CrB-type strontium monosilicide / DFT-PBE / average volume per atom: 27.8 Å³/atom [measured: volume = 27.64 Å³/atom (diffraction)]
tantalum tungsten nitride (TaW₂N₃) (R32), +1% biaxial strain parallel to (0001) / DFT-r2SCAN / average volume per atom: 10.6 Å³/atom
indium gallium aluminum arsenide (InGa₂Al₃As₆) (Pm) / DFT-PBEsol / average volume per atom: 23.6 Å³/atom
lanthanum lutetium aluminum oxide (LaLuAl₂O₆) (P4/mmm) / DFT-PBEsol / average volume per atom: 10.3 Å³/atom
PbSiCSn (Cm) / DFT-PBEsol (remark: doubtful: the cell's symmetry or starting geometry may have kept it from a lower structure) / average volume per atom: 20.7 Å³/atom
cobalt nickel silicide (CoNiSi₄) (R-3m) / DFT-PBE / average volume per atom: 13.0 Å³/atom
RbH8AlN4 (P4/n) / DFT-PBEsol / average volume per atom: 9.4 Å³/atom [measured: volume = 10.55 Å³/atom (diffraction)]
hafnium tungsten zirconium sulfide (HfWZr₂S₈) (C2/m) / DFT-PBE / average volume per atom: 22.1 Å³/atom
Ga₂AsBi (P-4m2) / DFT-r2SCAN / average volume per atom: 27.1 Å³/atom
Ti (titanium) (P6/mmm) / DFT (LDA) / average volume per atom: 15.8 Å³/atom [measured: Ti (P63/mmc): volume = 17.66 Å³/atom (diffraction)]
lanthanum zirconium bromide (LaZrBr₂) (R3m), +1% biaxial strain parallel to (0001) / PBE+D3(BJ) / average volume per atom: 29.2 Å³/atom
SiWO₅ (I4mm) / vdW-DF2 / average volume per atom: 15.5 Å³/atom
hafnium zirconium niobium nitride (Hf₂ZrNbN₄) (P2/m) / DFT-PBE / average volume per atom: 11.6 Å³/atom
bismuth telluride (Bi₂Te) (P-3m1) / DFT-PBE / average volume per atom: 35.5 Å³/atom
Cd₄Se₃Te (P3m1) / DFT-PBEsol / average volume per atom: 29.7 Å³/atom
GaAlNP (Pmm2), -1% biaxial strain parallel to (001) / DFT-PBEsol / average volume per atom: 14.9 Å³/atom